Fe7GaN2 in Fm-3m | DFT (PBEsol) | unit-cell edge length a: 7.380 angstrom
MnN₂W in P6₃/mmc, #194, substitutional Mo impurity at the W site, 1 out of 8 | DFT (PBEsol) | unit-cell edge length a: 2.828 angstrom | c lattice constant: 10.58 angstrom | mean dopant–neighbour distance over the 6 closest atoms: 2.135 angstrom | change in cell volume per atom: -0.172 %
PtS₇Sn₃Te in R3m, #160 | DFT (r2SCAN) | unit-cell edge length a: 7.583 angstrom | c lattice constant: 17.67 angstrom
B19 WIr in Pmma | DFT (r2SCAN) | unit-cell edge length a: 4.456 angstrom | unit-cell edge length b: 2.766 angstrom | c lattice constant: 4.826 angstrom | volumetric mass density: 20.99 g/cc | mean NN distance: 2.721 angstrom | shortest nearest-neighbor distance: 2.721 angstrom [lab value: a = 4.452, b = 2.76, c = 4.811 Å (diffraction, on the paper's own axes)]
InNiY₂ in P4/mmm, #123 | DFT (r2SCAN) | unit-cell edge length a: 3.422 angstrom | c lattice constant: 7.828 angstrom | volumetric mass density: 6.365 g/cc | mean NN distance: 3.020 angstrom | shortest nearest-neighbor distance: 2.918 angstrom
Cu₂Nb in P6/mmm, #191, substitutional Mo impurity at the Nb site, 1 out of 12 | DFT (r2SCAN) | unit-cell edge length a: 4.254 angstrom | c lattice constant: 2.570 angstrom | mean dopant–neighbour distance over the 14 closest atoms: 2.725 angstrom | change in cell volume per atom: -0.453 %
MnSn₄Te₅ in I4, #79 | DFT (PBEsol) (remark: not the ground state) | unit-cell edge length a: 9.739 angstrom | c lattice constant: 6.232 angstrom
CuMn₄Ti₅ in P4/mmm, #123 | DFT (PBEsol) | unit-cell edge length a: 2.962 angstrom | c lattice constant: 14.82 angstrom | volumetric mass density: 6.674 g/cc | mean NN distance: 2.535 angstrom | shortest nearest-neighbor distance: 2.480 angstrom
TaMoN in P4/nmm, Se substituting for N, 1 in 8 | DFT (r2SCAN) | unit-cell edge length a: 3.131 angstrom | c lattice constant: 7.955 angstrom | mean dopant–neighbour distance over the 6 closest atoms: 2.453 angstrom | change in cell volume per atom: 5.410 %
InPd₂Y₂ in P4/mbm, #127, substitutional Ni impurity at the Pd site, 1 out of 12 | DFT (r2SCAN) | unit-cell edge length a: 7.716 angstrom | c lattice constant: 3.662 angstrom | mean dopant–neighbour distance over the 9 closest atoms: 2.888 angstrom | change in cell volume per atom: -0.802 %
anticotunnite magnesium silicide, substitutional Ca impurity at the Mg site (13-fold site), 1 out of 32 | DFT (r2SCAN) | unit-cell edge length a: 7.025 angstrom | unit-cell edge length b: 4.211 angstrom | c lattice constant: 8.014 angstrom | mean dopant–neighbour distance over the 13 closest atoms: 3.223 angstrom | change in cell volume per atom: 1.067 %
I₆LaNaTl₂ in R3, #146, substitutional In impurity at the Tl site (site 1 of 2), doped with 7.14% indium | hybrid DFT (HSE06) | unit-cell edge length a: 8.573 angstrom | c lattice constant: 22.00 angstrom | mean dopant–neighbour distance over the 6 closest atoms: 3.522 angstrom | change in cell volume per atom: -0.071 %
bixbyite indium oxide in Ia3̄, #206, substitutional Pt impurity at the In site (site 1 of 2), 1 out of 16 | DFT (r2SCAN) | unit-cell edge length a: 10.15 angstrom | mean dopant–neighbour distance over the 6 closest atoms: 2.039 angstrom | change in cell volume per atom: -0.092 %
Al₂Ir₃Mn in P4/mmm, #123 | DFT (PBEsol) | unit-cell edge length a: 2.956 angstrom | c lattice constant: 9.206 angstrom
6R-tantalum diselenide in R3m, #160 | rVV10 | unit-cell edge length a: 3.514 angstrom | c lattice constant: 38.18 angstrom [lab value: a = 3.455 Å (6R)]
MnRh₂Ti₃ in P4/mmm, #123, substitutional Zr impurity at the Ti site (14-fold site), 1 out of 12 | DFT (r2SCAN) | unit-cell edge length a: 3.069 angstrom | c lattice constant: 9.154 angstrom | mean dopant–neighbour distance over the 14 closest atoms: 2.855 angstrom | change in cell volume per atom: 1.847 %